Simulation summary

r²SCAN predicts that N3ScY2 [Immm, orthorhombic] has a bulk modulus of 180 GPa.
r²SCAN gives cristobalite-type BAsO4 [I-4] a bulk modulus of 58 GPa. When it is measured, the bulk modulus is 49 GPa (powder, high-pressure X-ray diffraction).
r²SCAN predicts that La2Ni4Si3Zn [P4mm, tetragonal] has a bulk modulus of 111 GPa.
GGA-PBEsol predicts that Hf5N4Sc [C2/m, monoclinic] has a bulk modulus of 200 GPa.
r2SCAN+rVV10 predicts that In3Se4 [C2/m, monoclinic] has a bulk modulus of 37 GPa.
r²SCAN predicts that AgB16Co15 [Cm, monoclinic] has a bulk modulus of 308 GPa.
r2SCAN+U gives F3FeRb [Cmmm, orthorhombic] a bulk modulus of 77 GPa.
r2SCAN+U+rVV10 predicts that Cr2CuNiO8 [P-1, triclinic] has a bulk modulus of 73 GPa.
r²SCAN gives BaMg4Ga2 [Cmmm] a bulk modulus of 40 GPa.
r²SCAN predicts that CaCu9Ga4 [I4/mcm, tetragonal] has a bulk modulus of 117 GPa.
r²SCAN predicts that Sc4TaN5 [R-3m] has a bulk modulus of 238 GPa.
GGA-PBEsol predicts that HfNb4Sb4 [I4/m] has a bulk modulus of 107 GPa.